- FeNi₂O₆Sb (R3): r2SCAN, from the elastic constants longitudinal elastic wave velocity of the polycrystalline aggregate 7.13 km s⁻¹, vt (polycrystal) 3.76 km s⁻¹, elastic Debye temperature 573 K
- C₂KO₆Sc (R3̄): r2SCAN, from the elastic constants longitudinal elastic wave velocity of the polycrystalline aggregate 5.71 km s⁻¹, vt (polycrystal) 3.13 km s⁻¹, elastic Debye temperature 403 K
- BiGaO₆Te (P312): r2SCAN, from the elastic constants longitudinal elastic wave velocity of the polycrystalline aggregate 5.79 km s⁻¹, vt (polycrystal) 3.07 km s⁻¹, elastic Debye temperature 431 K
- AuCuS (Cmcm): r2SCAN, from the elastic constants longitudinal elastic wave velocity of the polycrystalline aggregate 3.26 km s⁻¹, vt (polycrystal) 1.20 km s⁻¹, elastic Debye temperature 136 K
- Ca4TeSe3 (R3m): r2SCAN+rVV10, from the elastic constants longitudinal elastic wave velocity of the polycrystalline aggregate 3.61 km s⁻¹, vt (polycrystal) 1.12 km s⁻¹, elastic Debye temperature 109 K
- B₅O₁₂Tm₃ (Pmna): r2SCAN, from the elastic constants longitudinal elastic wave velocity of the polycrystalline aggregate 7.41 km s⁻¹, vt (polycrystal) 4.25 km s⁻¹, elastic Debye temperature 672 K
- AlGeO₃ (P3̄1m): r2SCAN, from the elastic constants longitudinal elastic wave velocity of the polycrystalline aggregate 7.69 km s⁻¹, vt (polycrystal) 4.28 km s⁻¹, elastic Debye temperature 608 K
- Ge₂Ni₃ (R3̄m): r2SCAN, from the elastic constants longitudinal elastic wave velocity of the polycrystalline aggregate 5.63 km s⁻¹, vt (polycrystal) 3.00 km s⁻¹, elastic Debye temperature 424 K
- AsBeLi (P4/nmm): rev-vdW-DF2, from the elastic constants longitudinal elastic wave velocity of the polycrystalline aggregate 5.42 km s⁻¹, vt (polycrystal) 3.17 km s⁻¹, elastic Debye temperature 423 K
- As₄BeCaSn₂ (I4̄): r2SCAN+rVV10, from the elastic constants longitudinal elastic wave velocity of the polycrystalline aggregate 4.03 km s⁻¹, vt (polycrystal) 1.78 km s⁻¹, elastic Debye temperature 200 K
- HgIn2S4 (Fd-3m): r2SCAN, from the elastic constants longitudinal elastic wave velocity of the polycrystalline aggregate 4.27 km s⁻¹, vt (polycrystal) 2.01 km s⁻¹, elastic Debye temperature 231 K
- Ga₄GeSb₂Te (I4̄2m): r2SCAN+rVV10, from the elastic constants longitudinal elastic wave velocity of the polycrystalline aggregate 4.25 km s⁻¹, vt (polycrystal) 2.50 km s⁻¹, elastic Debye temperature 272 K
- In2Te (P-3m1): r2SCAN, from the elastic constants longitudinal elastic wave velocity of the polycrystalline aggregate 2.76 km s⁻¹, vt (polycrystal) 1.59 km s⁻¹, elastic Debye temperature 159 K
- AuKSe₂ (P4/mbm): r2SCAN, from the elastic constants longitudinal elastic wave velocity of the polycrystalline aggregate 2.64 km s⁻¹, vt (polycrystal) 1.43 km s⁻¹, elastic Debye temperature 150 K
- Al₅Sb₃Te₃ (Pmm2): r2SCAN, from the elastic constants longitudinal elastic wave velocity of the polycrystalline aggregate 4.02 km s⁻¹, vt (polycrystal) 2.30 km s⁻¹, elastic Debye temperature 239 K
- CuS₄Y₅ (C2/m): r2SCAN, from the elastic constants longitudinal elastic wave velocity of the polycrystalline aggregate 5.62 km s⁻¹, vt (polycrystal) 3.24 km s⁻¹, elastic Debye temperature 378 K
- hübnerite (MnO₄W): r2SCAN+U, from the elastic constants longitudinal elastic wave velocity of the polycrystalline aggregate 5.42 km s⁻¹, vt (polycrystal) 2.75 km s⁻¹, elastic Debye temperature 400 K
- MgCr2O4 (Fd-3m): r2SCAN+U, from the elastic constants longitudinal elastic wave velocity of the polycrystalline aggregate 8.11 km s⁻¹, vt (polycrystal) 4.18 km s⁻¹, elastic Debye temperature 635 K
- BaSnP (P4/nmm): r2SCAN, from the elastic constants longitudinal elastic wave velocity of the polycrystalline aggregate 3.36 km s⁻¹, vt (polycrystal) 1.62 km s⁻¹, elastic Debye temperature 142 K
- InGeSe (R-3m): r2SCAN+rVV10, from the elastic constants longitudinal elastic wave velocity of the polycrystalline aggregate 3.39 km s⁻¹, vt (polycrystal) 1.95 km s⁻¹, elastic Debye temperature 207 K
- Cd₄MgSe₅ (I4̄): r2SCAN+rVV10, from the elastic constants longitudinal elastic wave velocity of the polycrystalline aggregate 3.76 km s⁻¹, vt (polycrystal) 1.70 km s⁻¹, elastic Debye temperature 186 K
- monoclinic NiO₄W: r2SCAN+U, from the elastic constants longitudinal elastic wave velocity of the polycrystalline aggregate 5.89 km s⁻¹, vt (polycrystal) 3.07 km s⁻¹, elastic Debye temperature 459 K
- HfO₆V₂ (C2/m): r2SCAN+U, from the elastic constants longitudinal elastic wave velocity of the polycrystalline aggregate 5.08 km s⁻¹, vt (polycrystal) 2.84 km s⁻¹, elastic Debye temperature 360 K
- Lu₂O₇Sn₂ (Fd3̄m): r2SCAN, from the elastic constants longitudinal elastic wave velocity of the polycrystalline aggregate 6.25 km s⁻¹, vt (polycrystal) 3.51 km s⁻¹, elastic Debye temperature 502 K
- wolframite-type MnMoO4 (P2/c): r2SCAN+U, from the elastic constants longitudinal elastic wave velocity of the polycrystalline aggregate 5.92 km s⁻¹, vt (polycrystal) 2.77 km s⁻¹, elastic Debye temperature 404 K
- Cu₂MgO₈P₂ (P2₁/c): r2SCAN+U, from the elastic constants longitudinal elastic wave velocity of the polycrystalline aggregate 6.26 km s⁻¹, vt (polycrystal) 3.54 km s⁻¹, elastic Debye temperature 506 K
- chalcopyrite-type GeP₂Zn: r2SCAN, from the elastic constants longitudinal elastic wave velocity of the polycrystalline aggregate 6.16 km s⁻¹, vt (polycrystal) 3.64 km s⁻¹, elastic Debye temperature 440 K [experiment: Debye temperature = 428 K (tetragonal, single crystal)]
- Mg2Ge3O8 (C2/m): r2SCAN, from the elastic constants longitudinal elastic wave velocity of the polycrystalline aggregate 7.13 km s⁻¹, vt (polycrystal) 3.64 km s⁻¹, elastic Debye temperature 531 K
- Al₂O₇Si₂ (C2/c): r2SCAN, from the elastic constants longitudinal elastic wave velocity of the polycrystalline aggregate 9.09 km s⁻¹, vt (polycrystal) 5.26 km s⁻¹, elastic Debye temperature 784 K
- chalcopyrite CuGaTe2 (I-42d): r2SCAN, from the elastic constants longitudinal elastic wave velocity of the polycrystalline aggregate 3.95 km s⁻¹, vt (polycrystal) 2.19 km s⁻¹, elastic Debye temperature 238 K [experiment: longitudinal speed of sound = 3.98 km/s (roughly, by ultrasonic pulses), transverse speed of sound = 2.12 km/s (by ultrasonic pulses), Debye temperature = 183 K (chalcopyrite)]
- crednerite CuMnO₂: r2SCAN+U, from the elastic constants longitudinal elastic wave velocity of the polycrystalline aggregate 5.87 km s⁻¹, vt (polycrystal) 2.85 km s⁻¹, elastic Debye temperature 399 K
- α-V2O5 (Pmmn): r2SCAN+U, from the elastic constants longitudinal elastic wave velocity of the polycrystalline aggregate 5.72 km s⁻¹, vt (polycrystal) 3.21 km s⁻¹, elastic Debye temperature 425 K